[r²SCAN] Er2Zn(SO4)2(TeO3)2 (P-1): modulus of rigidity (G) = 33.6 GPa, tensile modulus = 83.3 GPa, negative ratio of transverse to axial strain = 0.24, mass per unit volume = 5.59 g/cm3, bulk modulus (K) = 50.7 GPa, A^U = 1.1
[r²SCAN] WMoMn2P4 (P-6m2): modulus of rigidity (G) = 117 GPa, tensile modulus = 278 GPa, negative ratio of transverse to axial strain = 0.19, mass per unit volume = 7.64 g/cm3, bulk modulus (K) = 145 GPa, A^U = 0.61
[r²SCAN] CaRu2GeP (I4mm): modulus of rigidity (G) = 72.5 GPa, tensile modulus = 181 GPa, negative ratio of transverse to axial strain = 0.25, mass per unit volume = 6.78 g/cm3, bulk modulus (K) = 115 GPa, A^U = 0.52
[r²SCAN] La2Mg2Al15 (R-3m): modulus of rigidity (G) = 34.7 GPa, tensile modulus = 90.4 GPa, negative ratio of transverse to axial strain = 0.30, mass per unit volume = 3.38 g/cm3, bulk modulus (K) = 75.8 GPa, A^U = 0.22
[r²SCAN] Os (P63/mmc): modulus of rigidity (G) = 280 GPa, tensile modulus = 691 GPa, negative ratio of transverse to axial strain = 0.23, mass per unit volume = 22.5 g/cm3, bulk modulus (K) = 430 GPa, A^U = 0.02; vs experiment: shear modulus = 275.2 GPa (single crystal, Hill average of measured single-crystal constants), Young's modulus = 620 GPa (hexagonal, 298 K), Poisson's ratio = 0.25 (hcp), density = 22570 kg/m³ (at STP), bulk modulus = 400 GPa (hcp, approximate value)
[r²SCAN] Ba5Mo2N7 (P-1): modulus of rigidity (G) = 27.2 GPa, tensile modulus = 71.2 GPa, negative ratio of transverse to axial strain = 0.31, mass per unit volume = 5.68 g/cm3, bulk modulus (K) = 60.2 GPa, A^U = 0.33
[r²SCAN] ScMgIrZn (F-43m): modulus of rigidity (G) = 45.0 GPa, tensile modulus = 120 GPa, negative ratio of transverse to axial strain = 0.33, mass per unit volume = 8.25 g/cm3, bulk modulus (K) = 117 GPa, A^U = 1.8
[r2SCAN+U] Li6VCl8 (Fm-3m): modulus of rigidity (G) = 20.4 GPa, tensile modulus = 50.0 GPa, negative ratio of transverse to axial strain = 0.23, mass per unit volume = 2.31 g/cm3, bulk modulus (K) = 30.7 GPa, A^U = 0.09; vs experiment: density = 2.28 g/cm³ (powder)
[r²SCAN] Sc4Mg3Co2 (P2/m): modulus of rigidity (G) = 27.9 GPa, tensile modulus = 71.5 GPa, negative ratio of transverse to axial strain = 0.28, mass per unit volume = 3.34 g/cm3, bulk modulus (K) = 54.4 GPa, A^U = 0.96
[r²SCAN] wurtzite-stannite Ag2ZnGeS4: modulus of rigidity (G) = 19.9 GPa, tensile modulus = 54.1 GPa, negative ratio of transverse to axial strain = 0.36, mass per unit volume = 4.66 g/cm3, bulk modulus (K) = 63.6 GPa, A^U = 0.50; vs experiment: Ag2ZnGeS4 (tetragonal): density = 4.6799 g/cm³ (calculated from X-ray lattice parameters)
[r²SCAN] Hf4AlGeC2 (P-6m2): modulus of rigidity (G) = 111 GPa, tensile modulus = 268 GPa, negative ratio of transverse to axial strain = 0.21, mass per unit volume = 10.7 g/cm3, bulk modulus (K) = 154 GPa, A^U = 0.02
[r²SCAN] Rh6IrZn (P4/mmm): modulus of rigidity (G) = 138 GPa, tensile modulus = 352 GPa, negative ratio of transverse to axial strain = 0.28, mass per unit volume = 13.2 g/cm3, bulk modulus (K) = 264 GPa, A^U = 0.26
[r²SCAN] Ca4InSn2 (R-3m): modulus of rigidity (G) = 21.7 GPa, tensile modulus = 53.8 GPa, negative ratio of transverse to axial strain = 0.24, mass per unit volume = 3.88 g/cm3, bulk modulus (K) = 34.6 GPa, A^U = 0.17
[r²SCAN] Ca6Al7O16 (I-43d): modulus of rigidity (G) = 53.6 GPa, tensile modulus = 137 GPa, negative ratio of transverse to axial strain = 0.28, mass per unit volume = 2.64 g/cm3, bulk modulus (K) = 105 GPa, A^U = 0.00
[r2SCAN+rVV10] BiRh2Te2 (P63/mmc): modulus of rigidity (G) = 28.9 GPa, tensile modulus = 75.8 GPa, negative ratio of transverse to axial strain = 0.31, mass per unit volume = 9.70 g/cm3, bulk modulus (K) = 63.1 GPa, A^U = 0.38
[r²SCAN] Pd9AuZn2 (P4/mmm): modulus of rigidity (G) = 42.7 GPa, tensile modulus = 118 GPa, negative ratio of transverse to axial strain = 0.39, mass per unit volume = 12 g/cm3, bulk modulus (K) = 173 GPa, A^U = 1.7
[r²SCAN] KAlP2O7 (P21/c): modulus of rigidity (G) = 51.4 GPa, tensile modulus = 124 GPa, negative ratio of transverse to axial strain = 0.20, mass per unit volume = 2.91 g/cm3, bulk modulus (K) = 68.7 GPa, A^U = 0.33; vs experiment: density = 2.923 g/cm³ (monoclinic, experimental density)
[r²SCAN] V4ZnGeN2 (P-6m2): modulus of rigidity (G) = 98.0 GPa, tensile modulus = 237 GPa, negative ratio of transverse to axial strain = 0.21, mass per unit volume = 6.52 g/cm3, bulk modulus (K) = 135 GPa, A^U = 0.04
[r²SCAN] Ni4RhCu4 (I4/mmm): modulus of rigidity (G) = 71.0 GPa, tensile modulus = 189 GPa, negative ratio of transverse to axial strain = 0.33, mass per unit volume = 9.63 g/cm3, bulk modulus (K) = 189 GPa, A^U = 1.6
[r²SCAN] Zr2NiIr3Si4 (P-4m2): modulus of rigidity (G) = 61.1 GPa, tensile modulus = 167 GPa, negative ratio of transverse to axial strain = 0.37, mass per unit volume = 10.1 g/cm3, bulk modulus (K) = 206 GPa, A^U = 0.82
[r²SCAN] Zr3Al (P63/mmc): modulus of rigidity (G) = 48.5 GPa, tensile modulus = 126 GPa, negative ratio of transverse to axial strain = 0.29, mass per unit volume = 5.92 g/cm3, bulk modulus (K) = 102 GPa, A^U = 0.23; vs experiment: Zr3Al (L1_2, Pm-3m): Young's modulus = 135 GPa; Zr3Al (Pm-3m): density = 5.971 g/cm³ (X-ray density)
[r2SCAN+rVV10] K3Na2SnAs3 (Cmce): modulus of rigidity (G) = 13.6 GPa, tensile modulus = 34.2 GPa, negative ratio of transverse to axial strain = 0.26, mass per unit volume = 3.22 g/cm3, bulk modulus (K) = 23.4 GPa, A^U = 0.42
[r²SCAN] CaRuB4 (Cmmm): modulus of rigidity (G) = 177 GPa, tensile modulus = 411 GPa, negative ratio of transverse to axial strain = 0.16, mass per unit volume = 5.04 g/cm3, bulk modulus (K) = 201 GPa, A^U = 0.02
[r2SCAN+rVV10] Ca8Bi5As (I-4): modulus of rigidity (G) = 18.0 GPa, tensile modulus = 47.0 GPa, negative ratio of transverse to axial strain = 0.30, mass per unit volume = 5.62 g/cm3, bulk modulus (K) = 40.0 GPa, A^U = 0.76
[r²SCAN] Ba6IrAgAu2 (R3): modulus of rigidity (G) = 8.7 GPa, tensile modulus = 22.8 GPa, negative ratio of transverse to axial strain = 0.31, mass per unit volume = 5.91 g/cm3, bulk modulus (K) = 19.8 GPa, A^U = 0.35
[r2SCAN+rVV10] La4C2Cl5 (Immm): modulus of rigidity (G) = 25.5 GPa, tensile modulus = 64.7 GPa, negative ratio of transverse to axial strain = 0.27, mass per unit volume = 4.67 g/cm3, bulk modulus (K) = 46.0 GPa, A^U = 0.82
[r²SCAN] Ti4MoRh3 (I4/mmm): modulus of rigidity (G) = 78.8 GPa, tensile modulus = 209 GPa, negative ratio of transverse to axial strain = 0.33, mass per unit volume = 8.34 g/cm3, bulk modulus (K) = 204 GPa, A^U = 0.14
[r²SCAN] YAg2Si2 (I4/mmm): modulus of rigidity (G) = 58.7 GPa, tensile modulus = 149 GPa, negative ratio of transverse to axial strain = 0.27, mass per unit volume = 6.52 g/cm3, bulk modulus (K) = 106 GPa, A^U = 0.11
[r²SCAN] MgPt (P4/mmm): modulus of rigidity (G) = 66.8 GPa, tensile modulus = 172 GPa, negative ratio of transverse to axial strain = 0.29, mass per unit volume = 11.8 g/cm3, bulk modulus (K) = 137 GPa, A^U = 0.76
[r²SCAN] Y2Au3Si2 (C2/m): modulus of rigidity (G) = 49.7 GPa, tensile modulus = 130 GPa, negative ratio of transverse to axial strain = 0.31, mass per unit volume = 10.1 g/cm3, bulk modulus (K) = 114 GPa, A^U = 0.18
[r²SCAN] Rb2Pt(CN)4 (Imma): modulus of rigidity (G) = 6.0 GPa, tensile modulus = 16.3 GPa, negative ratio of transverse to axial strain = 0.35, mass per unit volume = 3.36 g/cm3, bulk modulus (K) = 15.8 GPa, A^U = 3.1
[r²SCAN] Sc2RuIr (Fm-3m): modulus of rigidity (G) = 78.7 GPa, tensile modulus = 204 GPa, negative ratio of transverse to axial strain = 0.30, mass per unit volume = 9.71 g/cm3, bulk modulus (K) = 168 GPa, A^U = 0.10